DFT results

BaBiO2I [I4mm] by WC -> mean atomic volume 23.7 Å³/atom [expt.: BaBiO2I (Cmcm): volume 24.69 Å³/atom (diffraction)]
CaYPd4In2 [P-6m2] by TM -> mean atomic volume 20.1 Å³/atom
MgTaVO2F8 [Cm] by HSE06+D3(BJ) -> mean atomic volume 14.7 Å³/atom
Ge4As7N [R3] by vdW-DF2 -> mean atomic volume 24.1 Å³/atom
Li3AgIn2Cl6 [C2] by r2SCAN -> mean atomic volume 23.3 Å³/atom
BaMgAsBr [P4/nmm], -2% biaxial strain in the (110) plane by r2SCAN -> mean atomic volume 28.7 Å³/atom
GaSiSb [P-3m1] by r²SCAN+SOC -> mean atomic volume 25.7 Å³/atom
Au2SbTe [Cm] by HSEsol -> mean atomic volume 23.0 Å³/atom